DFT results

[PET-OMat (a learned potential that was trained on PBE), at its own relaxed structure and not DFT's] wurtzite MgTe: formation enthalpy = -0.9 eV per atom; vs measured: formation enthalpy = -208 kJ/mol (powder, tabulated experimental enthalpy)